{"formula": "O3PbZr", "sg": "Amm2, orthorhombic", "xc": "PBEsol", "remark": "without LO-TO splitting", "highest-frequency Γ mode without LO–TO splitting [cm-1]": 555}
{"formula": "Ga4SSeTe2", "case": "sheet", "xc": "PBE", "remark": "doubtful", "electron affinity (EA) [eV]": 3.98}
{"formula": "AgNb", "sg": "P4/mmm, tetragonal", "case": "biaxially strained by +3% in the (001) plane, cell otherwise fixed", "xc": "optB88-vdW", "mean density of states in a window of roughly ±0.2 eV centred on EF [states/eV per atom]": 1.065, "mean magnitude of the group velocity on the Fermi surface [10⁵ m/s]": 4.951}
{"formula": "Co3PdSi4", "sg": "R3, rhombohedral", "xc": "LDA", "average volume per atom [A^3/atom]": 11.1}
{"formula": "LaAs2AlO6", "sg": "R3", "case": "at 7.5 GPa", "xc": "PBE+D3(BJ)", "computed minimum direct band gap [eV]": 3.381}
{"formula": "2H-Au", "xc": "TPSS", "mean density of states in a window of roughly ±0.2 eV centred on EF [states/eV per atom]": 0.304, "mean magnitude of the group velocity on the Fermi surface [10⁵ m/s]": 12.96}
{"formula": "Cl2KTl", "sg": "P-3m1, trigonal", "xc": "PBE0@PBE", "computed band-gap energy [eV]": 5.35}
{"formula": "Se2SiSn2Te4", "case": "sheet", "xc": "PBEsol", "workfunction [eV]": 5.09}
{"formula": "FeI3O9", "sg": "P63, hexagonal", "xc": "LDA", "remark": "not the ground state; doubtful: it relaxed to a cell whose proportions differ from the given one's by over 8%", "highest spin moment of any atom [μ_B]": 3.953, "expt.": "ordered moment 4.08 μB (for Fe, 1.6 K, neutron powder diffraction)"}
{"formula": "GeLiNO", "sg": "Pca21, orthorhombic", "xc": "MACE-MPA-0 (machine-learned potential)", "ΔEf [eV/atom]": -1.26}
{"formula": "GaN4Sc3", "sg": "Cmmm, orthorhombic", "xc": "PBEsol", "computed minimum direct band gap [eV]": 0.386}
{"formula": "h-BN", "case": "+2.4% strain applied along the [11-20] axis", "xc": "GW (G0W0 from PBE)", "computed band-gap energy [eV]": 4.96, "expt.": "unstrained BN (hexagonal (α-BN), P63/mmc): band gap 6.0 eV (approximate)"}
{"formula": "LaO6RuSr2", "sg": "R-3, rhombohedral", "xc": "PBE", "average volume per atom [A^3/atom]": 15.1}
{"formula": "Ca2NbO6Sc", "sg": "Pmm2, orthorhombic", "case": "constrained to the Sr2ScNbO6 lattice", "xc": "PBEsol", "average distance from each atom to its closest neighbor [angstrom]": 2.023, "mean distance d_avg of the 12 nearest atoms from the Ca site [angstrom]": 2.857}
{"formula": "BaSrZr2O6", "sg": "Amm2", "case": "+1.2% biaxial strain in the (001) plane", "xc": "SevenNet-0 (machine-learned potential)", "elastic strain energy [meV atom⁻¹]": 3.770, "mean in-plane stress (negative in compression) [GPa]": 3.272}
{"formula": "GeNi4Si3", "sg": "Pm, monoclinic", "xc": "PBEsol", "ΔEf [eV/atom]": -0.53}
{"formula": "perovskite CaMnO3", "sg": "Pnma, orthorhombic", "case": "without spin polarization", "xc": "PBE", "average volume per atom [A^3/atom]": 10.3}
{"formula": "alpha-AlLiO2", "case": "biaxially strained by -2.4% in the (0001) plane", "xc": "PBEsol+D3", "elastic strain energy [meV atom⁻¹]": 15.12, "mean in-plane stress (negative in compression) [GPa]": -13.36}
{"formula": "CSi7", "sg": "P-43m, cubic", "xc": "r2SCAN", "volumetric mass density [g/cc]": 2.508, "average distance from each atom to its closest neighbor [angstrom]": 2.130, "lattice parameter a [angstrom]": 5.169, "mean distance d_avg of the 4 nearest atoms from the C site [angstrom]": 2.015}
{"formula": "Cd2ClSb", "sg": "P3m1, trigonal", "xc": "PBE", "ΔEf [eV/atom]": -0.34}
{"formula": "CdIn2Se4", "sg": "I-42m", "case": "+1.2% biaxial strain in the (001) plane", "xc": "PBEsol", "strain perpendicular to the (001) plane [%]": -1.371}
{"formula": "Pb3Zr2O7", "sg": "I4/mmm", "xc": "WC", "orientationally averaged effective hole mass (harmonic average) [mₑ]": 0.558}
{"formula": "O6Pb2TiZr", "sg": "P4/mmm, tetragonal", "xc": "PBEsol", "orientationally averaged effective hole mass (harmonic average) [mₑ]": 0.427}
{"formula": "Nb3W2", "sg": "Fmmm, orthorhombic", "case": "biaxially strained by -1% in the (001) plane", "xc": "MACE-MPA-0 (machine-learned potential)", "average volume per atom [A^3/atom]": 17.2}